Computed values

Q: What does BEEF-vdW give for W2SeS2Te in Cm, monoclinic (ε_[001] = +1%, uniaxial)?
A: The theoretical band gap is 0.4 eV.

Q: What does r2SCAN+D4 give for Li7O2I3 in I4/mmm?
A: The electron effective mass is 0.80 m_e.

Task: estimate the PBEsol result for L21 MnPd2In (remark: without LO-TO splitting).
Answer: highest zone-center phonon 189 cm-1

Task: estimate the r2SCAN result for CuAl2-type AgIn2.
Answer: density 8.323 g/cm³ and mean distance to the nearest neighbour 2.930 Å

Q: What does rVV10 give for TaWSe2Te2 in P-6m2, hexagonal?
A: The elastic constant C33 is 52.57 GPa, the elastic constant C44 is 13.17 GPa and the Poisson's ratio (Hill average) is 0.322.

Task: estimate the SOGGA result for NbNiCo4 in F-43m, cubic.
Answer: density of states within about 0.2 eV of the Fermi level 1.736 states/eV per atom, spin polarisation near the Fermi level -66.56 % and largest spin moment on one atom 0.964 μB

Task: estimate the DD-RSH-CAM result for InGaAl3Sb5 in R3m.
Answer: theoretical smallest direct gap 0.799 eV

Task: estimate the LDA result for BN in F-43m, cubic (sheared by +2.25% between the [110] and [001] axes).
Answer: theoretical smallest direct gap 8.432 eV
Experimentally, BN (hexagonal (layered), P63/mmc) has a smallest direct gap of 6.42 eV (film, 300 K, photocurrent excitation spectroscopy).

Q: What does r2SCAN give for TiCrSi3C5 in P3m1, trigonal?
A: The theoretical band gap is 0.3 eV.

Task: estimate the r2SCAN+rVV10 result for rhombohedral BaBiO3 (+2.25% biaxial strain parallel to (11-20), zero out-of-plane strain) (remark: doubtful: the cells may differ in a second way, such as a distortion that only some of them made, so their differences needn't come from the stated change).
Answer: theoretical smallest direct gap 1.209 eV

Q: What does PBEsol give for HfMoZrCN2 in Cmcm, orthorhombic?
A: The volume is 11 Å³/atom.

Q: What does r2SCAN give for V2AgCu in P4mm?
A: The formation energy is 0.2 eV/atom.

Task: estimate the MACE-MPA-0+D3(BJ) (machine-learned potential) result for ordered In0.75Ga0.25S in R3m, rhombohedral.
Answer: bulk modulus 22 GPa

Task: estimate the PBEsol result for K2CdTe2 in Ibam, orthorhombic.
Answer: electron effective mass 0.21 m_e

Q: What does HSE12 give for LiCdPTe4 in I-4, tetragonal (ε_[110] = -2.4%, uniaxial) (remark: without LO-TO splitting)?
A: The highest zone-center phonon is 383 cm-1.

Task: estimate the HISS result for CaAuZn2Si in I4mm, tetragonal (under uniaxial strain of -3.6% in the [100] direction, other dimensions fixed) (remark: without LO-TO splitting).
Answer: highest zone-center phonon 352 cm-1